First-principles data

Compound	Symmetry	Case	Method	Theoretical band gap [eV]	lab value
Lu	P6₃/mmc, #194	at a pressure of 1 GPa	PBEsol	0.00	Lu (P63/mmc) at ambient pressure: band gap = 0 eV (a metal, no gap)
CdGeO₃ ilmenite	-	-	AM05	1.39	-
B1 CaS	-	-	PBE+D3(BJ)	2.26	band gap = 4.43 eV (NaCl type, single crystal, 2 K, indirect, X conduction band to Γ valence band)
antifluorite Li₂S	Fm3̄m, #225	at a pressure of 10 GPa	HSE06@PBE	4.17	-
Sr₂SeS	P4/mmm, #123	-	r²SCANh	3.25	-
MgCdTe₂	R3m, #160	-	HSE06@PBE	2.10	-
YGaN₂	P3m1, #156	biaxially strained by -1% in the (0001) plane	HSE06@PBE	2.06	-
BN	F-43m	at 4 GPa	B3PW91	6.35	BN (zinc blende, F-43m) at ambient pressure: band gap = 6.1 eV (indirect)